{"compound": "Tl2Ti2O7", "space_group": "No. 12", "method": "SevenNet-l3i5 (machine-learned potential)", "remark": "without LO-TO splitting", "highest optical phonon frequency at Γ [cm-1]": 786}
{"compound": "ScCu2TaO6", "space_group": "No. 146", "method": "PET-OMat-S (machine-learned potential)", "average volume per atom [A^3/atom]": 11.3}
{"compound": "C6Cl2N2S4", "space_group": "No. 14", "system": "under 4 GPa", "method": "r2SCAN+D3(BJ)", "remark": "doubtful", "harmonic mean of the directional hole effective masses [m_e]": 1.512}
{"compound": "ordered KLiSe0.5Te0.5", "space_group": "No. 99", "method": "SevenNet-0 (machine-learned potential)", "stiffness matrix element C44 [GPa]": 9.69, "νH": 0.260, "speed of sound (longitudinal, polycrystalline) [km/s]": 3.314, "vt (polycrystal) [km/s]": 1.887, "elastic-constant Debye temperature TD [K]": 206.5}
{"compound": "Ag3AlS4", "space_group": "No. 42", "method": "DFT (LDA)", "mean density of states in a window of roughly ±0.4 eV centred on EF [states/eV per atom]": 0.614}
{"compound": "B3P2As", "space_group": "No. 25", "method": "DFT-HSE06", "computed band gap [eV]": 1.91}
{"compound": "In9GaPb2", "space_group": "P4/mmm", "method": "BEEF-vdW", "average volume per atom [A^3/atom]": 29.0}
{"compound": "wurtzite-stannite CZGeS", "system": "[010] axis strained uniaxially by -1.6%", "lab value": "unstrained Cu2ZnGeS4 (Pmn21): smallest direct gap = 2.38 eV (300 K, electrolyte electroreflectance)", "method": "HSEsol", "computed lowest direct bandgap [eV]": 1.750}
{"compound": "Sc3Hf2TaIr6", "space_group": "No. 65", "method": "DFT-r2SCAN", "elastic-constant Debye temperature TD [K]": 297.5}
{"compound": "CdZn4S2Se3", "space_group": "Imm2", "method": "DFT-r2SCAN", "formation enthalpy [eV per atom]": -0.87}
{"compound": "AgPtCuAl5", "space_group": "No. 99", "system": "constrained to the CoPtCuAl5 lattice", "method": "DFT-r2SCAN", "mean density of states in a window of roughly ±0.2 eV centred on EF [states/eV per atom]": 0.311}
{"compound": "LT-TiPtGe", "system": "+3.6% shear, axes [001] and [110]", "method": "DD-r2SCANH", "computed lowest direct bandgap [eV]": 2.228}